LiMnO2 (P2/c) by GGA-PBE → minimum first-shell coordination distance d_min of Li 2.050 Å, distance from lithium to the furthest atom in its first coordination sphere 2.350 Å
NiPtAg2Cu4 (P4/mmm), -1.2% biaxial strain in the (001) plane by GGA-PBEsol → DOS within ~0.4 eV of EF 0.407 states/eV per atom, strain energy 1.188 meV atom⁻¹, mean in-plane stress (negative in compression) -1.236 GPa
rhombohedral Bi by GGA-PBE → cell parameter a 4.585 Å, lattice constant c 12.14 Å, volumetric mass density 9.419 g/cc, average nearest-neighbour interatomic distance 3.108 Å, shortest interatomic distance involving Bi 3.108 Å; vs experimental value: a = 4.55, c = 11.862 Å (rhombohedral), density = 9.8 g/cm³ (native bismuth)
SnSeTe (P3m1, No. 156), under uniaxial strain of -1.5% in the [1-100] direction by PBE+D3(BJ) → theoretical energy band gap 0.00 eV
WVS4, nanosheet, strained +1.5% along both in-plane axes by GGA-PBEsol → DOS within ~0.2 eV of EF 0.481 states/eV per atom, strain energy 5.232 meV atom⁻¹, mean normal membrane stress (tension positive) 2.225 N/m
HfZrSnS6 (P3m1, No. 156), +2.25% biaxial (0001) strain at constant perpendicular cell length by PBE+D3(BJ) → strain energy 10.68 meV atom⁻¹, mean in-plane stress (negative in compression) 3.411 GPa
B20 RhSn, under uniaxial strain of +1% in the [110] direction by r2SCAN meta-GGA → atomic volume 17.2 Å^3/atom; vs experimental value: unstrained RhSn (P213): volume = 16.90 Å³/atom (diffraction)
BeBrCl (Ima2, No. 46) by r²SCAN+D3(BJ) → average electron effective mass 0.56 m_0
Pt2TaSi (Pmc21) by GGA-PBE → formation enthalpy -0.59 eV/atom
InGaAl2Se6 (R3, No. 146), [0001]–[1-100] shear strain: +2.25% by GGA-PBEsol (remark: doubtful: the gap is so narrow that the bands may be inverted) → hole effective mass (harmonic mean over directions) 0.485 m_0
AuCuSn2 (P-3m1, No. 164), (0001) plane strained biaxially by +1.6% by GGA-PBE → theoretical energy band gap 0.00 eV
MnFeNi2 (Pmmm, No. 47), [001]–[010] shear strain: +3.38% by GGA-PBEsol → net spin moment 0.00 μ_B/atom
Ni2GeSi (P4/mmm, No. 123) by LAK (remark: doubtful: it includes the strain energy of another functional's geometry) → formation enthalpy -0.02 eV/atom
Mn3NiAs2O9 (C2, No. 5) by PBE+U → formation enthalpy -1.83 eV/atom
Ta2Ru2Ni3Si8 (R3m), +1% biaxial strain in the (0001) plane by GGA-PBEsol → cell parameter a 3.916 Å, lattice constant c 49.90 Å, volumetric mass density 7.254 g/cc, average nearest-neighbour interatomic distance 2.396 Å, minimum first-shell coordination distance d_min of Si 2.334 Å, distance from silicon to the furthest atom in its first coordination sphere 2.956 Å
In3GaTe4 (P3m1, No. 156) by PBEsol+D3 → theoretical energy band gap 0.15 eV
MnFePtCo (Pmmm, No. 47) by rSCAN → net spin moment 0.00 μ_B/atom
LuBiAl2O6 (R3, No. 146), (0001) plane strained biaxially by +1.2% by HSE06@PBE → theoretical energy band gap 4.11 eV
Ga3AsSb2 (P3m1, No. 156), under uniaxial strain of +1.2% in the [1-100] direction by GGA-PBEsol → DOS within ~0.2 eV of EF 0.034 states/eV per atom, strain energy 0.907 meV atom⁻¹, uniaxial stress (tension positive) 0.980 GPa
TiSn3S7Se (P3m1, No. 156) by PBE+D3(BJ) → formation enthalpy -0.69 eV/atom
beta-Si3N4, (0001) plane strained biaxially by +0.75% by GGA-PBEsol → cell parameter a 7.690 Å, lattice constant c 2.901 Å, volumetric mass density 3.135 g/cc, average nearest-neighbour interatomic distance 1.744 Å, minimum first-shell coordination distance d_min of Si 1.744 Å, distance from silicon to the furthest atom in its first coordination sphere 1.751 Å; vs experimental value: unstrained Si3N4 (hexagonal, P63/m): a = 7.608, c = 2.911 Å (298 K, hexagonal form with the shorter c axis); unstrained Si3N4 (β, P63/m): density = 3200 kg/m³, or 3.2 g/cm³
V2GeSn (P3m1) by GGA-PBEsol → volumetric mass density 6.494 g/cc, average nearest-neighbour interatomic distance 2.525 Å, cell parameter a 4.019 Å, lattice constant c 5.359 Å, ⟨dNN⟩ (V site, 4-fold coordination) 2.587 Å
NaBaZrBiO6 (P4/nmm), -1.5% uniaxial strain along [110] by r2SCAN meta-GGA → average electron effective mass 0.38 m_0
MnFe2PtPd8 (Pmm2, No. 25) by DFT-LDA (remark: doubtful: it includes the strain energy of another functional's geometry) → formation enthalpy -0.06 eV/atom